Calculated properties

Task: estimate the r²SCAN+rVV10 result for the (021) surface of AgTe5 (space group Cmcm).
Answer: surface energy per unit area 0.4 J/m²

Q: What does r2SCAN meta-GGA give for Ti3Ag2 (space group I4/mmm)?
A: The net magnetization is 0.1 μB per atom.

Task: estimate the r²SCAN, with independent particles result for In7Sn2 (space group P-31m).
Answer: imaginary refractive index k of the film at 248 nm 2.55 and film n at 248 nm 0.22

Task: estimate the HSE06 hybrid DFT result for ordered Mg0.2Zn0.8O (space group P3m1, #156).
Answer: computed E_g^dir 2.71 eV, ρ 5.10 g/cc and decomposition energy (negative if stable) 17 meV atom⁻¹
As measured, Mg0.2Zn0.8O (alloy, Fm-3m) has a smallest direct gap of 4.73 eV (film, abstract says band gap).

Q: What does r²SCAN+rVV10 give for Cu2SiTe3 (space group Cc, #9)?
A: The r2SCAN-BTE phonon thermal conductivity at 300 K, maximised over all directions is 7.26 W/mK and the κ_L enhancement of the isotopically pure crystal over natural abundance at 300 K in r2SCAN with van der Waals interactions is 1.6 %.

Q: What does r²SCAN+U give for BaV4O9 (space group P4/n, #85)?
A: The ρ is 3.91 g/cc and the decomposition energy (negative if stable) is 32 meV atom⁻¹.

Q: What does QSGW give for MgTiF6 (magnesium hexafluorotitanate) (space group R-3, #148)?
A: The computed VBM–CBM gap is 11.2 eV.

Q: What does DD-r²SCANH with spin-orbit coupling give for CuIn4AlSe8 (space group P-42m, #111)?
A: The lowest direct band-to-band transition energy minus band gap in DD-r2SCANH is 0.00 eV.

Task: estimate the HSE06 hybrid DFT result for Li2MgGeTe4 (space group I-42m).
Answer: computed VBM–CBM gap 1.7 eV

Q: What does Boltzmann equation in r²SCAN give for rock-salt strontium oxide (temperature: 300)?
A: The isotropic average of the lattice thermal conductivity tensor at 300 K (Boltzmann transport, r2SCAN meta-GGA) is 13.35 W/mK, the minimum over directions of the lattice thermal conductivity κ_l at 300 K from r2SCAN Boltzmann transport is 13.35 W/mK, the max/min LTC anisotropy at 300 K (DFT-r2SCAN + BTE) is 1.00, the mode-averaged phonon linewidth normalized by frequency at 300 K with the r2SCAN meta-GGA is 2.9 % and the relative coherence contribution to the lattice thermal conductivity at 300 K (r2SCAN) is 0.83 %.
When it is measured, the thermal conductivity is 10 W/(m K) (300 K).

Task: estimate the PBEsol, with HSE06's band energies result for chalcopyrite-type CuPN2.
Answer: weighted electron mobility μ(m*_DOS/m_e)^(3/2) 180 cm²/(V s) and electron mobility along the c axis of a tetragonal, trigonal or hexagonal crystal 630 cm²/(V s)

Task: estimate the r2SCAN meta-GGA result for ScCu3Ga2 (space group P6_3/mmc, #194).
Answer: ρ 7.20 g/cc, decomposition energy (negative if stable) 35 meV atom⁻¹, atomisation energy per atom 3.88 eV atom⁻¹ and DOS(E_F) 0.30 per eV per atom

Task: estimate the HSE06 hybrid DFT result for NaSbTe2 (space group R-3m).
Answer: computed E_g^dir 1.47 eV and bandgap calculated with spin–orbit coupling (SOC) 0.96 eV
In experiments on NaSbTe2 (alloy, Fm-3m), the band gap is 0.47 eV.

Q: What does the bands' velocities (r²SCAN, with PBEsol's spin-orbit correction) give for Pt3S4 (space group R-3m, #166)?
A: The r2SCAN plasma frequency is 3.16 eV.

Task: estimate the BSE on r²SCAN result for CdGe2O5 (space group P-1, #2) (element: O, site: O3).
Answer: energy of the first O K-edge peak below the conduction band minimum (BSE) -1.5 eV and linear dichroism in O K-edge XAS 2.57 Mb

Q: What does BSE on r²SCAN give for AgZn2InS4 (space group I-4, #82)?
A: The linear dichroism in S K-edge XAS is 0.02 Mb and the energy of the first S K-edge peak below the conduction band minimum (BSE) is -2.3 eV.